Calculated properties

Compound, Symmetry, Case, Method, me* [mₑ], measured
Cu3TaAs2I2, Cmm2, +1.5% biaxial strain in the (010) plane, GGA-PBEsol, 1.25, -
AlBN2, R3, -, PBE+D3(BJ), 0.49, -
Zn3InGaO6, R3m, +1% [0001] uniaxial strain, DFT-LDA, 0.15, unstrained Zn3InGaO6 (R-3m): electron mass = 0.2 m_e (Seebeck coefficient against carrier density)
Ge2Si, Imma, -, DFT-LDA, 0.17, -
Sc2InGaO6, R3, -0.75% (10-10) biaxial strain, GGA-PBE, 0.43, -
Cd2TeSe, Cm, +1.5% [010] uniaxial strain, r²SCAN, 0.09, -
SnSi4Ge5, I-4, +0.5% [001] uniaxial strain, GGA-PBEsol, 0.26, -
B3P2As, I-4m2, +0.5% [100] uniaxial strain, r2SCAN+D3(BJ), 0.32, -